Bi4Si3O12 (I-43d): theory against experiment

### Lattice thermal conductivity at 300 K
| source | value | notes |
|---|---|---|
| Boltzmann equation in PET-MAD, on a structure that the potential relaxed and DFT didn't, by the Boltzmann equation in a learned potential | 2.35 W/(m K) | calculated |
| expt. | 3.29 W/(m K) | thermal conductivity, single crystal, 298 K, thermal diffusivity and specific heat |
| expt. | 2.82 W/(m K) | thermal conductivity, ceramic, tape sintered at 900 C |